According to HSE06, zinc-blende GeSn (at p = 0.5 GPa) has a theoretical Eg of 0.00 eV.
According to rVV10, Zr2SSeTe2 (P3m1) (+1% uniaxial strain along [11-20], other dimensions held) has a density of states N(E) averaged over approximately EF ± 0.2 eV of 0.223 states/eV per atom, a ΔE vs. the undeformed cell of 0.704 meV/atom and a longitudinal stress in uniaxial tension (+) or compression (−) of 0.839 GPa.
At the PBEsol level, BaLi4P2 (#166) shows a formation energy per atom of -0.83 eV/atom.
According to r2SCAN, NbNi2 (#71) (biaxially strained by +1.2% in the (001) plane) (remark: without LO-TO splitting) has a highest optical phonon frequency at Γ of 236 cm⁻¹.
According to LDA, As2B3GaPSb (#8) has a bulk modulus K of 114 GPa.
According to HISS+SOC, PbS2Sn (#11) has a theoretical Eg of 1.10 eV. Experimentally, PbS2Sn (Pnma) has an optical gap of 1.05 eV.
According to MACE-MPA-0 (machine-learned potential), AlBa2BiO6 (#225) has a lowest zone-center optical phonon frequency (negative if imaginary) of 94.53 cm⁻¹.
At the PBEsol level, CuNa2PS4 (#82) (remark: doubtful) shows a harmonic mean of the directional hole effective masses of 1.727 mₑ.
According to HSE06, GePt8Sn (#12) has a theoretical Eg of 0.00 eV.
At the r²SCAN+rVV10 level, HfSe4W (#12) (remark: without LO-TO splitting) shows a highest optical phonon frequency at Γ of 250 cm⁻¹.
According to LDA, Ge3Si5 (#160) has a formation energy per atom of 0.02 eV/atom.
According to r2SCAN, AuO2Rb (#63) has a volume per atom of 21.6 Å³ per atom. Measurements on it find a volume of 20.89 Å³/atom (diffraction).